Ge1 Hf1 O4 in Cmmm | MACE-MPA-0 (machine-learned potential) | minimum optical phonon frequency ω_min at the Γ point (imaginary modes negative) 134.3 1/cm
Al1 Ga3 Sb4 in Pmm2 | PBEsol | density ρ 5.218 g/cc | average nearest-neighbour interatomic distance 2.650 Å | a-axis length 4.341 Å | cell parameter along the b axis 8.682 Å | c 6.108 Å | mean bond length between the Sb site and its 4 nearest neighbours 2.654 Å
Hf1 N2 V1 in R-3m | r2SCAN | volume 10.2 Å³ per atom
Mo1 N5 Ti4 in R-3m | PET-OMAD-S (machine-learned potential) | compression modulus 284 GPa
Co1 Ge4 Ni2 Pd1 in Pm | PBE | D(E) averaged from about 0.2 eV below to about 0.2 eV above EF 0.353 states/eV per atom
Cd1 Ge1 O4 Zn1 in Imma, under biaxial strain of +1.5% in the (010) plane | MACE-MPA-0 (machine-learned potential) | elastic strain energy 3.910 meV atom⁻¹ | direction-averaged in-plane stress σip (positive for tension) 3.430 GPa
Hf1 O6 Sr2 Ti1 in Fm-3m, under biaxial strain of +1.6% in the (111) plane | PBE | a-axis length 8.133 Å | density ρ 6.147 g/cc | average nearest-neighbour interatomic distance 2.164 Å | shortest bond length from O to its first coordination sphere 1.986 Å | longest O bond length in the first coordination shell 2.081 Å | lattice strain perpendicular to the (111) planes -1.112 %
WTiC in Pna21, +0.75% biaxial strain in the (001) plane | PBE | volume 12.7 Å³ per atom
B1 O3 V1 in R-3c, in the unit cell of CrBO3 | LDA | D(E) averaged from about 0.2 eV below to about 0.2 eV above EF 0.408 states/eV per atom | spin polarisation near the Fermi level 100 % | maximum atom-resolved spin moment 1.865 Bohr magnetons
MgZnSe2 in P3m1 | PBE | formation energy -0.96 eV per atom
AlLuO3 in P3m1 | PBE (remark: doubtful) | orientationally averaged effective hole mass (harmonic average) 4.620 m_e
N1 Ti1 | SevenNet-0 (machine-learned potential) | compression modulus 296 GPa [expt.: bulk modulus = 318 GPa (rock-salt)]
Fe2 Pd3 Pt3 in P4mm | EAM (force field) | compression modulus 231 GPa
Al1 N2 Sc1 in I41/amd | MACE-MPA-0+D3(BJ) (machine-learned potential) | volume 9.8 Å³ per atom
Ruddlesden–Popper Sr2FeO3F, under biaxial strain of -0.5% in the (001) plane | MACE-MPA-0 (machine-learned potential) | volume 14.5 Å³ per atom [expt.: unstrained Sr2FeO3F (P4/nmm): volume = 13.95 Å³/atom (diffraction)]
Ce1 Fe1 P2 Ru1 in I-4m2 | PET-OMat-S (machine-learned potential) | volume 15.4 Å³ per atom
Lu1 O8 Ta2 Y1 in C2 | MACE-MPA-0 (machine-learned potential) | GH 71.05 GPa | modulus of elasticity (Hill average) 185.3 GPa | Poisson's ratio νH in the Hill approximation 0.304 | polycrystalline longitudinal sound velocity 5.460 km/s | S-wave velocity of the polycrystalline material 2.898 km/s | Debye temperature derived from elastic moduli 417.4 K
Fe5 O8 Zn1 in F-43m, uniaxially strained by +1% along [111] | PBEsol (remark: not the ground state) | net magnetization 0.57 μB per atom [expt.: unstrained Zn0.5Fe2.5O4 (alloy, spinel, Fd-3m): saturation moment per atom = 0.829 μB]
In2 N6 Sc1 Y3 in Pmmm, under biaxial strain of +1% in the (001) plane | r2SCAN | calculated lowest direct band-gap energy E_dir 0.719 eV
Ge1 O8 Si3 in P3m1 | HSE06@PBE | calculated band gap 6.76 eV
TlI-type SnS | PBEsol | calculated band gap 0.00 eV [expt.: SnS (orthorhombic, Pnma): band gap = 1.08 eV]
1T-HfS2 | PBE+D3(BJ) | density ρ 6.211 g/cc | average nearest-neighbour interatomic distance 2.542 Å | a-axis length 3.607 Å | c 5.758 Å | mean bond length between the S site and its 3 nearest neighbours 2.542 Å [expt.: density = 6.03 g/cm³ (hexagonal, theoretical density), a = 3.629 Å (single crystal, 290 K, single-crystal X-ray diffraction)]
Al1 N1 in P-6m2 | LDA (remark: doubtful: it relaxed to a cell whose proportions differ from the given one's by over 8%) | minimum optical phonon frequency ω_min at the Γ point (imaginary modes negative) -293.5 1/cm
Au1 Cu1 Sn2 in C2/m, uniaxially strained by -2% along [001] | PBEsol | D(E) averaged from about 0.4 eV below to about 0.4 eV above EF 0.367 states/eV per atom
NbCo2 in Fd-3m | PET-OMat-S (machine-learned potential) | compression modulus 202 GPa
CSi7 in R3, +1.6% biaxial strain in the (0001) plane | PBE | calculated band gap 0.00 eV
rock salt VO | SCAN (remark: not the ground state; doubtful) | volume 9.1 Å³ per atom [expt.: volume = 8.74 Å³/atom (diffraction)]
Ca1 Pd5 in P6/mmm, +1.6% biaxial strain in (0001), no Poisson relaxation | r2SCAN | D(E) averaged from about 0.2 eV below to about 0.2 eV above EF 0.864 states/eV per atom | elastic strain energy 7.529 meV atom⁻¹ | direction-averaged in-plane stress σip (positive for tension) 4.005 GPa
Ge1 P2 Yb1 in P3m1 | r2SCAN (remark: 4f levels left out) | calculated band gap 0.00 eV
Pb2SbI in P3m1 | PBEsol | calculated band gap 0.27 eV
I1 Mg1 Sc1 Se2 in I-4m2, under 6 GPa pressure | optB86b-vdW | volume 26.1 Å³ per atom
Br5 Cl3 Zr2 in P1, under biaxial strain of +2.4% in the (010) plane | LDA | elastic strain energy 3.559 meV atom⁻¹ | direction-averaged in-plane stress σip (positive for tension) 0.775 GPa